DFT results

compound & symmetry & system & method & remark & result & lab value \\
\hline
CoPd₄ & I4/m & spins alternating (101) planes & DFT (r2SCAN) & doubtful: it includes the strain energy of another functional's geometry & energy difference ΔE relative to the calculation started from ferromagnetic (FM) order 349.1 meV per Co atom & - \\
Ir3Te2 & R32 & - & PET-OMat-S (machine-learned potential) & - & V/N 20.4 A^3/atom & - \\
Cu₂Ni₅Ti & I4/mmm & - & DFT (r2SCAN) & doubtful: the average over energy may be far from the value at the Fermi level itself, and can even change the other way & DOS within ~0.2 eV of EF 0.686 states/eV per atom & - \\
Nb₃S₄Se₂Te₂W & P3m1 & - & r²SCAN+D3(BJ) & - & DOS within ~0.4 eV of EF 0.630 states/eV per atom & - \\
Y2Hf2Rh3 & R-3m & - & DFT-LDA & doubtful: it includes the strain energy of another functional's geometry & heat of formation -0.76 eV/atom & - \\
N (nitrogen) & P2₁ & at 1 GPa & B1WC & - & calculated direct gap Eg,dir 8.941 eV & N2 (Pa-3): optical gap 8.5 eV (film, 6 K, VUV absorption) \\
Cl₆KV & F4̄3m & -1% uniaxial strain along [111] & hybrid DFT (HSE06) & doubtful & conduction-band effective mass 2.23 m_0 & - \\
Al₃Ga₅S₃Se₅ & P3m1 & - & rev-vdW-DF2 & - & V/N 23.8 A^3/atom & - \\
Mn3Fe4Co & P2/m & at 5 GPa & DFT (PBEsol) & - & calculated VBM–CBM gap 0.00 eV & - \\
GeS₄Se₆Sn₄ & P3m1 & +1.2% uniaxial strain along [0001] & HSE06+D3 & - & calculated VBM–CBM gap 0.62 eV & - \\
beta-V2O5 & P21/m & +1% uniaxial strain along [010] & r²SCAN+D3(BJ) & doubtful & conduction-band effective mass 1.12 m_0 & - \\
Co₂GePtSn & Amm2 & at 6 GPa & DFT (r2SCAN) & - & net spin moment 0.00 μ_B/atom & - \\
C6H18BGaO & P21/c & at 0.5 GPa & r²SCAN+D3(BJ) & - & V/N 8.0 A^3/atom & C6H18BGaO (P21/c) at ambient pressure: volume 9.26 Å³/atom (190 K, diffraction) \\
Cu₄In₄SSe₇ & Imm2 & - & DFT (PBEsol) & - & V/N 23.7 A^3/atom & - \\
Co₄PdPt₂ & R3m & - & EAM (force field) & - & polycrystalline shear modulus in the Voigt-Reuss-Hill approximation 64.44 GPa; Hill Young's modulus EH 174.9 GPa; second-order elastic constant C11 307.2 GPa; second-order elastic constant C12 162.8 GPa; second-order elastic constant C13 143.9 GPa; second-order elastic constant C33 315.4 GPa & - \\
Cd₂SSnTe₂ & C2/m & - & DFT (r2SCAN) & - & average distance from the Cd site to its 6 nearest neighbors 2.982 Å & - \\
GeO₈SiTi₂ & I4̄ & - & MS2 & doubtful & conduction-band effective mass 3.50 m_0 & - \\
F₃In₂ & C2/m & - & G0W0+BSE & - & median energy of optical transitions 5.166 eV & - \\
Pb₄S₂Se₃Sn & R3m & - & hybrid DFT (HSE06) & - & calculated VBM–CBM gap 0.58 eV & - \\
Al₂AsIn₄P₅ & P3m1 & +1.6% biaxial strain in the (0001) plane & PET-OMAD-S (machine-learned potential) & - & V/N 24.6 A^3/atom & - \\
Ag₂MgSn & P4/mmm & - & hybrid DFT (HSE06) & - & DOS within ~0.2 eV of EF 0.256 states/eV per atom & - \\
tetragonal CHN & - & at 1 GPa & optB86b-vdW & doubtful & hole effective mass (harmonic mean over directions) 2.389 m_0 & - \\
Ge₃HfSe₁₂Sn₂ & P1 & - & DFT (r2SCAN) & - & conduction-band effective mass 1.73 m_0 & - \\
Hg₅STe₅Zn & P3m1 & - & DFT (r2SCAN) & - & density 7.353 g/cm³; average nearest-neighbor distance ⟨dNN⟩ 2.728 Å; lattice parameter a 4.509 Å; length of lattice vector c 22.29 Å; average distance from the Hg site to its 4 nearest neighbors 2.787 Å & - \\